Computed values

[LDA] La2AlRuO6 in P4/mmm: volume = 11.2 Å3/atom
[revPBE] Co2Cu in P4/mmm: volume = 14.0 Å3/atom
[PBE] Cd₂ZnS₃ in I4̄m2: volume = 23.8 Å3/atom
[GFN1-xTB (tight binding)] ZrNi₆Si₆ in P6/mmm, +0.75% uniaxial strain along [0001]: volume = 14.2 Å3/atom
[SevenNet-l3i5+D3(BJ) (machine-learned potential)] InGaSb₂ in P3m1: volume = 31.7 Å3/atom
[PBE] In₂Ga₂Sb₃P in R3m, +4.5% uniaxial strain along [11-20]: volume = 31.3 Å3/atom
[MACE-MPA-0 (machine-learned potential)] zircon-type ScPO4 in I41/amd, +1% biaxial strain in the (001) plane: volume = 11.1 Å3/atom [experimental value: unstrained ScPO4 (I41/amd): volume 10.50 Å³/atom (diffraction)]
[SevenNet-0 (machine-learned potential)] Sn₂Sb₂Se₅ in Cm: volume = 29.8 Å3/atom
[PBE+D3(BJ)] P in Cmce, at 2 GPa: volume = 16.5 Å3/atom [experimental value: P (Cmce) at ambient pressure: volume 19.03 Å³/atom (293 K, diffraction)]
[PBEsol] Al2PSb in R3m, at 6 GPa: volume = 22.7 Å3/atom
[PBEsol] HfZrTi2O8 in Pmm2: volume = 10.3 Å3/atom
[PET-MAD-S 1.6 (machine-learned potential)] InGaP₂ in P3m1, +2.4% biaxial strain in the (0001) plane: volume = 23.8 Å3/atom